Ag$_{5}$Ge [C2/m] was studied in PBEsol, where its lowest optical phonon at the zone centre (negative if imaginary) equals 67.26 cm⁻¹.

Within HSE06+D3, N [P6$_{3}$/mmc] (under an applied pressure of 0.5 GPa) is found to have a calculated smallest direct gap of 9.129 eV. In the lab, N2 (Pa-3) shows an optical gap of 8.5 eV (film, 6 K, VUV absorption).

Within HSEsol+SOC, CoTaSi [Cmcm] is found to have a calculated band gap of 0.0 eV.

Within PET-OMAD-S (machine-learned potential), InAl4As3P2 [Imm2] is found to have a bulk modulus of 70 GPa.

Within r2SCAN, SnGaCo$_{2}$Fe$_{8}$ [I4/mmm] is found to have a volume of 13 Å³ per atom.

Within r2SCAN, HgNaCsTe$_{2}$ [I$\bar{4}$m2] (remark: without LO-TO splitting) is found to have a top optical phonon of 197 cm⁻¹.

SrS$_{2}$ [I4/mcm] was studied in GLLB-SC, where its calculated band gap equals 2.7 eV. When SrS2 (C2/c) is measured, the band gap is 2.47 eV (nanostructure, diffuse reflectance).

Zn$_{2}$SSe [I$\bar{4}$2d] was studied in r2SCAN+D3(BJ)-ATM (remark: doubtful: it includes the strain energy of another functional's geometry), where its energy of formation equals -0.9 eV per atom.

Within PBEsol, Al$_{2}$Fe$_{7}$ [P$\bar{3}$m1] (remark: without LO-TO splitting) is found to have a top optical phonon of 367 cm⁻¹.

Within PET-MAD-S 1.6 (machine-learned potential), BiInRb$_{2}$BrCl$_{5}$ [P1] is found to have an energy of formation of -1.6 eV per atom.

Within PBEsol, Be$_{2}$LiKAs$_{2}$ [P$\bar{3}$m1] (remark: without LO-TO splitting) is found to have a top optical phonon of 570 cm⁻¹.

AlCuNi [Cmcm] was studied in HSE06, where its density of states within about 0.2 eV of the Fermi level equals 0.214 states/eV per atom, its shear modulus (Hill average) equals 68.82 GPa, its Young's modulus (Hill average) equals 179.7 GPa, its Poisson's ratio (Hill average) equals 0.306, its longitudinal speed of sound in a polycrystal equals 5.941 km/s and its transverse speed of sound in a polycrystal equals 3.142 km/s.

Within HSE06, CuAg$_{2}$KO$_{2}$ [I4/mmm] (remark: doubtful: it includes the strain energy of another functional's geometry) is found to have an energy of formation of -0.4 eV per atom.

NbLaBa$_{2}$O$_{6}$ [I4/m] was studied in HSE06, where its calculated band gap equals 4.6 eV.

TiWZr$_{2}$Si$_{4}$ [Pm] was studied in MS-B86bl, where its energy of formation equals -0.6 eV per atom.

AgAl3As2Te2 [P-4m2] was studied in PET-MAD-S 1.6 (machine-learned potential), where its bulk modulus equals 55 GPa.

Sn$_{2}$Pb$_{3}$SeTe$_{4}$ [I4mm] (+2.4% [100] uniaxial strain) was studied in PBEsol (remark: without LO-TO splitting), where its top optical phonon equals 121 cm⁻¹.

Within SCAN+rVV10, Al$_{4}$Sc$_{3}$Ge$_{2}$ [P$\bar{6}$2m] is found to have a density of states within about 0.2 eV of the Fermi level of 0.480 states/eV per atom.

Within PBEsol, L12 Ir$_{3}$Ti (under an applied pressure of 20 GPa) is found to have a lowest optical phonon at the zone centre (negative if imaginary) of 151.2 cm⁻¹.

Within rev-vdW-DF2, half-Heusler PtHfGe is found to have a volume of 20 Å³ per atom.

RuCuAl [Cmcm] was studied in HSE06, where its energy of formation equals -0.2 eV per atom.

AlIn$_{3}$P$_{4}$ [I$\bar{4}$2m] (-2.4% biaxial strain parallel to (100), zero out-of-plane strain) was studied in r2SCAN+D3(BJ)-ATM, where its calculated band gap equals 1.9 eV. When AlIn3P4 (alloy, P63mc) is measured, the band gap is 2.05 eV (nanostructure, 300 K, cathodoluminescence).

Within HSE06, Al$_{2}$NP [Pmc2$_{1}$] (under an applied pressure of 4 GPa) is found to have a calculated smallest direct gap of 1.640 eV.

Ga$_{3}$BP$_{4}$ [R3m] was studied in WC, where its hole mass (harmonic mean over directions) equals 0.233 m_e.

Within HSE06, SiGe [Fmmm] (under an applied pressure of 2 GPa) is found to have a calculated band gap of 0.5 eV. When Si0.5Ge0.5 (alloy, amorphous) is measured, the optical gap is 1.45 eV (film, hydrogenated a-Si,Ge:H, about 50 at.% Ge, glow discharge, Tauc plot).

CuAl2-type NiTa$_{2}$ was studied in MS-PBEl, where its volume equals 15 Å³ per atom. Experimentally, it has a volume of 15.69 Å³/atom (diffraction).

MnMo4 [R-3m] was studied in HSE06 (remark: not the ground state; doubtful; without LO-TO splitting), where its top optical phonon equals 256 cm⁻¹.

Within r2SCAN, SnZn$_{2}$In [Fm$\bar{3}$m] (remark: doubtful) is found to have a mean Fermi velocity of 10.51 10⁵ m/s.

Within r2SCAN, ZnBa$_{2}$AsP [Ima2] is found to have an energy of formation of -1.1 eV per atom.

Within PET-OMat-S (machine-learned potential), Mo$_{5}$W [C2/m] is found to have an energy of formation of 0.0 eV per atom.

Ga$_{2}$AlInTeSe$_{3}$ [Cm] was studied in HSE06+D3(BJ), where its mean electron mass equals 0.29 electron masses.

NiPt3Al8 [Pm-3m] was studied in r2SCAN, where its volume equals 17 Å³ per atom.